Computed values

* AlPS4(1 0 0) slab (I-4), 11.1 Å film: HSEsol calculated minimum direct energy gap 3.117 eV
* RbAuS (rubidium gold sulfide), (100) thin film, about 10 Å thick: HSE06 calculated minimum direct energy gap 2.919 eV
* Ba2CaF6 (barium calcium fluoride) (P-3m1), (11-20) surface plane, 4.2 Å film: PBEsol calculated minimum direct energy gap 5.911 eV
* BN (Fmm2), freestanding sheet, 3 layers: LDA calculated minimum direct energy gap 4.025 eV [expt.: BN (hexagonal layered, P63/mmc): smallest direct gap = 6.36 eV (film, 300 K, photocurrent excitation spectroscopy)]
* Na2HCl, (11-20) film, about 7 Å thick ({110} on the underlying cubic axes), with Br for the outermost Cl: HSEsol calculated minimum direct energy gap 4.333 eV
* rock-salt SrSe(1 1 0) slab (Fm-3m), 11.0 Å film: PBE0@PBE calculated minimum direct energy gap 3.255 eV [expt.: bulk SrSe (NaCl type, Fm-3m): smallest direct gap = 4.47 eV (single crystal, 2 K, direct gap at X point)]
* tetragonal ZnF2(0 0 1) slab, 6.3 Å film: HSE06@PBE calculated minimum direct energy gap 6.419 eV [expt.: bulk ZnF2 (P42/mnm): band gap = 7.0 eV]
* InGaSe2 (indium gallium selenide) (P-3m1), freestanding sheet, 2 layers: PBE+D3(BJ) calculated minimum direct energy gap 1.220 eV
* quartz-type GeO2(0001) slab, 9.6 Å film: HSE06@PBE calculated minimum direct energy gap 5.146 eV [expt.: bulk GeO2 (hexagonal, quartz type, P3121): band gap = 6.6 eV]
* α-quartz SiO2 (P3221): HSE06 calculated minimum direct energy gap 8.026 eV [expt.: SiO2 (P42/mnm): optical gap = 8.75 eV (single crystal, 290 K, optical absorption threshold)]
* NaCl-type AgCl(0 0 1) slab, 10.9 Å film: HSE03 calculated minimum direct energy gap 3.564 eV [expt.: bulk AgCl (Fm-3m): smallest direct gap = 5.15 eV]
* Pb5S3Se2 (R-3m): PBEsol calculated minimum direct energy gap 0.172 eV
* wurtzite ZnSe(10-10) slab (P63mc), 10.3 Å film: PBE+U calculated minimum direct energy gap 2.085 eV [expt.: bulk ZnSe (wurtzite, P63mc): band gap = 2.8 eV (0 K, direct)]
* AgTcO4 (silver technetium oxide) (I41/a): WC calculated minimum direct energy gap 1.254 eV
* CaIn2P2 (calcium indium phosphide) (P63/mmc), (11-20) surface plane, 8.0 Å film: PBEsol calculated minimum direct energy gap 0.562 eV
* InAs (indium arsenide), (110) thin film, about 9 Å thick: HSE06@PBE calculated minimum direct energy gap 1.402 eV